Calculated properties

When CaHOF (space group #160) (+1.6% (0001) biaxial strain) is calculated with PBEsol, the static dielectric constant ε0 is 6.
When Cs2ZrBrCl5 (space group Cm) is calculated with PBEsol, the static dielectric constant ε0 is 8.
We ran PBEsol on LiAsF6 (space group #225) and found that its static dielectric constant ε0 is 6.
We ran r2SCAN on Cd4MgS2Se3 (space group #160) (uniaxial [0001] strain of -4.5%) and found that its static dielectric constant ε0 is 9.
We ran r2SCAN on Pb2ScNaO6 (space group #146) (+1% biaxial strain parallel to (10-10), zero out-of-plane strain) and found that its static dielectric constant ε0 is 16.
When Al2PAs (space group #156) (uniaxial [0001] strain of -1.5%) is calculated with PBEsol, the static dielectric constant ε0 is 11.
When CsKS (space group P42/mmc) is calculated with PBEsol, the static dielectric constant ε0 is 8.
When YGaAl2N4 (space group Pmm2) (+2.4% uniaxial strain along [010]) is calculated with PBEsol, the static dielectric constant ε0 is 11.
We ran PBEsol on Zn3MgLi4As4 (space group #215) (remark: doubtful) and found that its static dielectric constant ε0 is 17.
We ran PBEsol on Zn3HgTe4 (space group #215) (remark: doubtful: two programs disagree under PBEsol) and found that its static dielectric constant ε0 is 14.
When TlCs4Cl5 (space group #79) is calculated with PBEsol, the static dielectric constant ε0 is 9.
We ran PBEsol on CsCl3 (space group #166) and found that its static dielectric constant ε0 is 9.
When Rb3TeO3F3 (space group #146) (in the Cs3TeO3F3 lattice) is calculated with r2SCAN, the static dielectric constant ε0 is 10.
When HfSn2GeO8 (space group P2/m) is calculated with PBEsol, the static dielectric constant ε0 is 15.
We ran r2SCAN on SrHOI (space group #186) (-3% (0001) biaxial strain) and found that its static dielectric constant ε0 is 7.
When cubic spinel Zn2GeO4 is calculated with r2SCAN+D3(BJ)-ATM, the static dielectric constant ε0 is 12. Experiment gives Zn2GeO4 (R-3) a static permittivity of 7.02 (polycrystal, infrared dispersion analysis).
We ran PBEsol on CdCs2S2 (space group #72) (-1.6% (010) biaxial strain) and found that its static dielectric constant ε0 is 9.
When SrO2 (space group #63) (uniaxial [100] strain of -3%) is calculated with r2SCAN+D4, the static dielectric constant ε0 is 7.
We ran PBEsol on SnGe2SiO8 (space group #12) and found that its static dielectric constant ε0 is 15.
When CsTiO6I (space group P312) is calculated with r2SCAN, the static dielectric constant ε0 is 9.
We ran r2SCAN on In2AgLiTe4 (space group #82) (remark: doubtful) and found that its static dielectric constant ε0 is 10.
When CaIrO3-type MgGeO3 (+1% biaxial strain parallel to (100), zero out-of-plane strain) is calculated with PBEsol, the static dielectric constant ε0 is 26. In the lab, unstrained MgGeO3 (Pbca) shows a static permittivity of 6.8 (polycrystal, microwave dielectric measurement).
When AlS (space group #58) is calculated with r2SCAN, the static dielectric constant ε0 is 8.
When ZnScAlSe3Te (space group P1) is calculated with PBEsol, the static dielectric constant ε0 is 11.
We ran r2SCAN on Ba2H3Br (space group P-3m1) (+3% shear strain between [11-20] and [1-100]) and found that its static dielectric constant ε0 is 11.
When KCsSb2O4 (space group #5) is calculated with PBEsol, the static dielectric constant ε0 is 9.
We ran PBEsol on AgBaI3 (space group #12) and found that its static dielectric constant ε0 is 8.
We ran PBEsol on SnZn2GeP4 (space group #82) (applied [100]–[001] shear of +1.2%) (remark: doubtful) and found that its static dielectric constant ε0 is 14.
When NaSe (space group #2) is calculated with PBEsol (remark: doubtful: two programs disagree under PBEsol), the static dielectric constant ε0 is 11.
We ran r2SCAN+D3(BJ) on AlInMgO4 (space group #74) and found that its static dielectric constant ε0 is 9.
We ran r2SCAN on GaScRb2Br6 (space group #148) and found that its static dielectric constant ε0 is 18.
When Mg2Sr4Sb3As (space group #8) is calculated with PBEsol (remark: doubtful), the static dielectric constant ε0 is 16.